Computed values

compound  symmetry  case  theory  result  observed
hafnium molybdenum nitride HfMoN₂  P-3m1  (10-10) plane strained biaxially by +1.6%, remaining dimensions unchanged  DFT-PBE  E(ε) − E(0) 12.68 meV per atom; average of the two in-plane principal stresses (tension taken as positive) 11.04 GPa  -
sodium molybdenum oxide Na₂MoO₄  Fd-3m  -  DFT-r2SCAN  calculated band gap 4.76 eV  optical gap = 4.57 eV (absorption edge from [F(R)hv]^2 plot, UV-Vis diffuse reflectance)
HfZrO4  Pmmn  -  DFT-PBE  cell volume per atom 11.4 Å^3/atom  -
hafnium molybdenum nitride HfMo₂N₃  C2/m  uniaxial [010] strain of +1.6%  DFT-r2SCAN  unit cell dimension a 12.42 angstrom; b 3.003 angstrom; c lattice constant 7.607 angstrom; crystallographic density Dx 10.67 g/cc; average distance from each atom to its closest neighbor 2.189 angstrom; distance from hafnium to the closest atom in its first coordination shell 2.185 angstrom  -
CuAg2Sn  Fm-3m  -  DFT (LDA)  density of states N(E) averaged over approximately EF ± 0.2 eV 0.207 states/eV per atom; mean carrier speed at the Fermi energy 12.24 10⁵ m/s  -
hafnium oxide HfO₂  P-3m1  -  PBE+D3(BJ)  unit cell dimension a 3.227 angstrom; c lattice constant 4.633 angstrom; crystallographic density Dx 8.364 g/cc; average distance from each atom to its closest neighbor 2.098 angstrom; distance from hafnium to the closest atom in its first coordination shell 2.098 angstrom; maximum first-shell bond length around hafnium 2.098 angstrom  HfO2 (tetragonal, P42/nmc): density = 10010 kg/m³
ordered Ga₀.₇₅Al₀.₂₅N  Amm2  uniaxial [010] strain of +2%  DFT-r2SCAN  cell volume per atom 11.3 Å^3/atom  -
palladium nickel silicide PdNiSi₂  P2₁/m  -  MACE-MPA-0 (machine-learned potential)  cell volume per atom 13.4 Å^3/atom  -
Ti₂Mo₂CN  Cmmm  -  DFT-PBEsol  unit cell dimension a 6.959 angstrom; b 6.987 angstrom; c lattice constant 3.019 angstrom; crystallographic density Dx 7.097 g/cc; average distance from each atom to its closest neighbor 2.059 angstrom  -
Tl3SbTe3  R3m  +4.5% shear strain between [0001] and [11-20]  r2SCAN+rVV10  calculated direct band gap 0.379 eV  -
MnFe intermetallic  P4/mmm  (100) biaxial strain, ε = -4.5%  MEAM (force field)  lowest zone-center optical phonon frequency (negative if imaginary) 142.5 cm-1  -
Sr3CuFe2O6  P4/mmm  +1.6% biaxial strain in the (001) plane  DFT-PBE  calculated band gap 0.00 eV  -
gamma′-Ni₃Al  Pm-3m  -  DFT-PBE  cell volume per atom 11.4 Å^3/atom  -
Ti3TaSi4  Pmmm  -  PET-MAD-S 1.6 (machine-learned potential)  bulk modulus K 139 GPa  -
sinoite (Si₂N₂O)  -  -  DFT-PBEsol  crystallographic density Dx 2.784 g/cc; average distance from each atom to its closest neighbor 1.667 angstrom; unit cell dimension a 8.910 angstrom; b 5.516 angstrom; c lattice constant 4.864 angstrom; average of the 4 shortest interatomic distances from the Si site 1.704 angstrom  density = 2.84 g/cm³ (sinoite), a = 8.872, b = 5.492, c = 4.849 Å (diffraction, on the paper's own axes)
W2TiMoSe8  Pmm2  +2% biaxial strain in the (010) plane  PBE+D3(BJ)  density of states N(E) averaged over approximately EF ± 0.4 eV 0.317 states/eV per atom; E(ε) − E(0) 9.872 meV per atom; average of the two in-plane principal stresses (tension taken as positive) 3.912 GPa  -